Substitutional In on the Sb site in tetragonal Th2SbN2 [I4/mmm] (biaxial ε∥ = -2% on (001), doping level 1/5) was studied in r2SCAN+SOC (remark: doubtful: it includes the strain energy of another functional's geometry), where its substitution energy equals 1.23 eV.
The (001) surface of LiAgF4 [P21/c] (4.0 Å film) was studied in HSE06@PBE, where its conduction band minimum below the vacuum level equals 6.21 eV.
A 2D form of rhombohedral Ga3P3H2 [R3m] (1L) was studied in DFT (LDA) (remark: doubtful), where its E_vac − E_VBM equals 3.65 eV.
Experiment gives Pd (fcc, Fm-3m) a mean surface energy of 2.1 J/m². Within EAM (force field), the (001) surface of Pd [Fd-3m] (4.8 Å film) is found to have a surface energy σ of 1.70 J m⁻².
Measurements on the (001) surface of Ni (Fm-3m) find a work function of 5.22 eV ((001) face). fcc Ni(001) (5.3 Å slab) was studied in DFT-PBEsol, where its WF equals 4.83 eV.
tetragonal NiZnAl4(100) [I422] (12.1 Å slab) was studied in DFT (r2SCAN), where its surface energy σ equals 1.22 J m⁻².
The (0001) surface of trigonal Te [P3121] (6.0 Å film) was studied in DFT-PBE, where its average nearest-neighbor distance ⟨dNN⟩ equals 3.090 Å, its z_max − z_min of the slab's atomic positions equals 3.353 Å and its shortest interatomic distance equals 3.090 Å.
GdCoNi4 [Cmmm] was studied in WC (remark: doubtful: it includes the strain energy of another functional's geometry), where its alloy formation enthalpy from the P6/mmm parent compounds GdNi5 and GdCo5 equals 11.05 meV per atom.
A 2D form of monoclinic CdGeI4 [Pm] (3-layer stack) was studied in DFT (LDA), where its energy of cleavage equals 0.20 J m⁻².
Experimentally, Ni3Fe (Pm-3m) has an ordered moment of 2.75 μB (for Fe, neutron diffraction). Within revPBE, L12 Ni3Fe [Pm-3m] is found to have a D(E) averaged from about 0.2 eV below to about 0.2 eV above EF of 0.758 states/eV per atom, an average vF of 3.204 10⁵ m/s, a DOS spin polarization near EF of -60.96 % and a maximum atom-resolved spin moment of 2.920 μ_B.
A 2D form of trigonal Pt4SeS7 [P3m1] (1L) was studied in DFT-PBE (remark: doubtful), where its conduction band minimum below the vacuum level equals 4.63 eV.
Within DFT-PBEsol, monoclinic Sn4GeSeTe4 [Cm] is found to have a calculated HOMO-LUMO gap of 0.115 eV.